rutile-type VF2, +1% equibiaxial strain in (001), other strain components zero | MACE-MPA-0 (machine-learned potential) (remark: without LO-TO splitting) | maximum zone-center phonon frequency (no LO-TO splitting) 415 1/cm
HfCsBr3 (space group P6_3/mmc) | SevenNet-l3i5 (machine-learned potential) | Hill shear modulus 5.27 GPa | Hill Young's modulus EH 13.23 GPa | elastic stiffness constant C11 8.64 GPa | elastic stiffness constant C12 4.46 GPa | elastic stiffness constant C13 4.17 GPa | elastic stiffness constant C33 61.12 GPa
YSc2InN4 (space group R3m), +1.5% biaxial strain in the (0001) plane | r2SCAN (remark: doubtful) | hole effective mass (harmonic mean over directions) 0.645 m0
Ni2SiO4 (space group Fd-3m), FM spin arrangement | r2SCAN | maximum local spin moment 1.669 μB [experiment: Ni2SiO4 (Pnma): ordered moment 2.03 μB (for Ni, 2 K, neutron powder diffraction)]